{"formula": "CaMgSb2", "case": "(100) film, about 9 Å thick ({100} on the underlying tetragonal axes), with Li for the outermost Mg", "xc": "DFT-PBEsol", "average DOS within approximately ±0.2 eV of the Fermi level [states/eV per atom]": 0.457}
{"formula": "ordered Sr₄Te₁.₅Se₁.₅", "sg": "C2/m, #12", "xc": "DFT-PBEsol", "formation energy per atom [eV/atom]": -1.6}
{"formula": "ordered In₀.₈Ga₀.₂P₀.₈As₀.₂", "sg": "Imm2, #44", "case": "(1 0 0)-oriented surface, thickness t = 6.2 Å", "xc": "HSEsol", "CBM depth below vacuum [eV]": 4.5}
{"formula": "dicalcium nitride hydride", "sg": "Fd3̄m, #227", "case": "neutral vacancy on the N sublattice (V(N)), calculated in a cell of 32 atoms", "xc": "DFT-r2SCAN", "mean outward displacement of first-shell atoms from the defect site [Å]": 0.136, "largest displacement of a host atom [Å]": 0.194}
{"formula": "L12 InAg₃", "case": "Lu-for-Ag substitution (Lu(Ag)), 1/24 substitution", "xc": "DFT-PBEsol", "remark": "doubtful", "substitutional energy [eV]": -0.6}
{"formula": "ordered Hf₀.₇₅Zr₀.₂₅Se₂", "sg": "P1, #1", "xc": "PET-OMAD-S (machine-learned potential)", "cell volume per atom [Å^3/atom]": 22}
{"formula": "PtPdGe", "sg": "P6₃mc, #186", "case": "Al-for-Ge substitution (Al(Ge)), 1/12 substitution", "xc": "DFT-r2SCAN", "length of lattice vector a [Å]": 4.088, "unit cell dimension c [Å]": 6.611, "mean distance between the dopant and its 7 nearest neighbours [Å]": 2.537, "relative change in volume per atom [%]": -0.184}
{"formula": "CuCoSr₂P₂", "sg": "P6̄m2, #187", "case": "(112̄0)-oriented surface, thickness t = 7.8 Å", "xc": "DFT-r2SCAN", "CBM depth below vacuum [eV]": 2.8}
{"formula": "chalcopyrite copper aluminum sulfide", "case": "Pt-for-Al substitution (Pt(Al)), 1/8 substitution", "xc": "vdW-DF-cx", "remark": "doubtful: the moment doesn't fit the electron count, so bands are partly filled on this k-mesh", "cell spin magnetic moment [Bohr magnetons]": 1.548, "largest on-site spin moment [Bohr magnetons]": 0.495}
{"formula": "D019 Fe3Ge", "sg": "P63/mmc", "xc": "DFT-r2SCAN", "cell volume per atom [Å^3/atom]": 12, "experimental value": "volume 12.21 Å³/atom (diffraction)"}
{"formula": "In₄PdLa", "sg": "Cmcm, #63", "case": "(1 1 0)-oriented surface, thickness t = 4.4 Å", "xc": "DFT-PBEsol", "E_vac − E_F [eV]": 3.8}
{"formula": "ZrMnY₂S₆", "sg": "R3, #146", "case": "neutral S interstitial (Sᵢ), 30-atom supercell, elemental reference states", "xc": "DFT-r2SCAN", "E_form [eV]": 0.7}
{"formula": "ordered InSbSe₀.₂₅S₀.₇₅", "sg": "Cm, #8", "xc": "HSE06+D3", "directional harmonic mean hole mass ⟨1/m_h*⟩⁻¹ [m0]": 0.933, "mixing enthalpy with respect to Pm InSbSe and Pm InSbS [meV atom⁻¹]": -0.800}
{"formula": "Co₂Sc₇S₂", "sg": "Imm2, #44", "xc": "r²SCAN+rVV10", "cell volume per atom [Å^3/atom]": 18}
{"formula": "RuFe₂Sc₃Si₃", "sg": "Amm2, #38", "xc": "DFT-r2SCAN", "remark": "doubtful: it relaxed to a cell whose proportions differ from the given one's by over 8%", "cell volume per atom [Å^3/atom]": 16}
{"formula": "Zr₂Hf₂CN", "sg": "Cmmm, #65", "case": "(1 0 0)-oriented surface, thickness t = 3.8 Å", "xc": "GAM", "average DOS within approximately ±0.2 eV of the Fermi level [states/eV per atom]": 1.077}